Simulation summary

Rb6OTe2 (Fm-3m) / r2SCAN+D3(BJ)-ATM / formation energy -1.22 eV/atom
As2Te2Se (Immm) / r²SCAN / density 6.043 g/cm³ / mean distance to the nearest neighbour 2.778 Å / lattice constant a 3.900 Å / lattice constant b 5.814 Å / lattice constant c 11.73 Å / mean distance from the As site to its 6 nearest neighbours 2.825 Å
Sr2Cr3As2O2 (I-4m2) / PBEsol / volume 16.0 Å³/atom
AlN (P42/mnm), under an applied pressure of 3 GPa / HSE06 / calculated smallest direct gap 5.322 eV [lab value: AlN (F-43m): smallest direct gap = 5.93 eV (film, spectroscopic ellipsometry)]
Pb2SnSSe2 (Imm2) / PBEsol / volume 26.7 Å³/atom
ordered GaP0.8Sb0.2 (I-4m2) / WC (remark: doubtful: it includes the strain energy of another functional's geometry) / formation energy -0.31 eV/atom
Cu2Sb-type MnAlGe (P4/nmm), uniaxially strained by +2% along [001] / HSE06 (remark: doubtful) / energy relative to the unstrained cell 3.459 meV/atom / uniaxial stress, positive in tension 3.330 GPa
LaPtPdAu (Pmmm) / r²SCAN / density of states within about 0.2 eV of the Fermi level 0.263 states/eV per atom / mean Fermi velocity 5.292 10⁵ m/s / Drude plasma energy (mean over directions) 3.876 eV / resistivity times mean free path, ρλ (mean over directions) 26.06 10⁻¹⁶ Ω m²
Ta3MoGa2C2 (P3m1) / r²SCAN / density of states within about 0.2 eV of the Fermi level 0.409 states/eV per atom
Ti3Cu4 (I4/mmm), uniaxially strained by +1% along [001] / HISS / density of states within about 0.2 eV of the Fermi level 0.305 states/eV per atom / spin polarisation near the Fermi level 4.67 % / largest spin moment on one atom 0.703 μB / energy relative to the unstrained cell 0.601 meV/atom / uniaxial stress, positive in tension 1.403 GPa [lab value: unstrained Ti3Cu4 (I4/mmm): ordered moment = 0.17 μB (single crystal, for Ti, 5 K, single-crystal neutron diffraction)]
RuRh2Ag (P3m1), keeping the RuCo2Ag lattice / PBEsol+SOC / density of states within about 0.2 eV of the Fermi level 1.221 states/eV per atom
CrVO4-type InPO4 / PET-OMAD-S (machine-learned potential) / shear modulus (Hill average) 52.80 GPa / Young's modulus (Hill average) 132.6 GPa / Poisson's ratio (Hill average) 0.256 / longitudinal speed of sound in a polycrystal 5.824 km/s / transverse speed of sound in a polycrystal 3.337 km/s / elastic Debye temperature 478.8 K
Ba2ZrPbO6 (Fm-3m), -0.5% uniaxial strain along [111] / MS0 / energy relative to the unstrained cell 0.299 meV/atom / uniaxial stress, positive in tension -0.945 GPa
Ba2AuO2Cl (R-3m), (11-20) biaxial strain, ε = +1% / PBEsol / lowest optical phonon at the zone centre (negative if imaginary) 40.58 cm⁻¹ / mean electronic relative permittivity 3.773 / long-wavelength refractive index (mean over directions) 1.942
KNaHOCl (Pm) / MACE-MPA-0 (machine-learned potential) / bulk modulus 20 GPa
Sn2Ge5Pb (R3m) / PET-MAD-S 1.6 (machine-learned potential) / lowest optical phonon at the zone centre (negative if imaginary) 28.33 cm⁻¹